Computed values

M-type TaGdO4, Pt atom occupying a Ta lattice site (PtTa), 1/4 substitution | BEEF-vdW (remark: doubtful: it includes the strain energy of another functional's geometry) | substitutional energy: 10.32 eV
CoAlGe (cobalt aluminum germanide) (P4/nmm), (100)-oriented surface, t_film = 7.8 Å | DFT-r2SCAN | net magnetic moment μ: 0.06 μB/atom
NbWMo2C2 (P21), (001) surface, 6.1 Å film | SevenNet-l3i5 (machine-learned potential) | surface energy γ: 2.86 J m⁻²
ZrCrB (P4/nmm), (001) surface, 20.1 Å film | DFT-PBEsol | surface energy γ: 1.90 J m⁻²
HfS2 (hafnium sulfide) (Fd-3m), neutral S vacancy (VS), in the sulfur-rich limit, using a cell of 24 atoms | DFT-r2SCAN | energy of formation: 4.07 eV
GeS (R3m), (11-20) surface, 7.5 Å film | HSE06@PBE | ionisation energy: 5.18 eV [measured: GeS (orthorhombic (GeS-type, Pnma)): ionisation energy = 5.7 eV (photoemission)]
CuGeAsS (R3m), Ga substituting for Ge, 1 in 13 | DFT-r2SCAN | length of lattice vector a: 3.836 Å | c lattice constant: 18.85 Å | mean distance between the dopant and its 4 nearest neighbours: 2.406 Å | change in average atomic volume: -0.192 %
Ti-Ta-Ir compound Ti2TaIr (P4/mmm) | HSE03 | calculated E_gap: 0.00 eV
Ta-Pt compound Ta5Pt (C2/m), (100)-oriented surface, t_film = 9.6 Å | SG4 (remark: doubtful: the cells may differ in a second way, such as a distortion that only some of them made, so their differences needn't come from the stated change) | work function: 4.02 eV
(010)-oriented YAsSe surface (Pnma), t_film = 5.8 Å | WC | work function: 4.67 eV
spinel Ni2GeO4, Cl atom occupying an O lattice site (ClO), 1/32 substitution | DFT-r2SCAN | substitutional energy: 3.92 eV
Hf3S (hafnium sulfide) (I-4) | DFT-r2SCAN | formation energy from the elements: -0.76 eV/atom
Sc-Au-In compound Sc2Au3In (P-3m1), neutral Sc on the In site (ScIn), 36-site supercell | r2SCAN+SOC | electronic DOS in a window of about ±0.4 eV centered on the Fermi energy: 0.496 states/eV per atom
Ti4C3O (Cmmm) | PBEsol+DMFT | largest long-lived d-shell local moment in the paramagnetic state: 0.068 Bohr magnetons | max. instantaneous d moment: 1.500 Bohr magnetons
Pt-Ni-Cu compound PtNiCu2 (I4/mmm), Co atom occupying a Ni lattice site (CoNi), 1/8 substitution | BEEF-vdW | electronic DOS in a window of about ±0.4 eV centered on the Fermi energy: 1.242 states/eV per atom | maximum local spin moment: 1.850 Bohr magnetons
Pd-Au-In compound Pd15AuIn4 (P4/mmm), neutral Au on the Pd site (AuPd) (site 1 of 6), 40-site supercell | r2SCAN+SOC | electronic DOS in a window of about ±0.4 eV centered on the Fermi energy: 0.709 states/eV per atom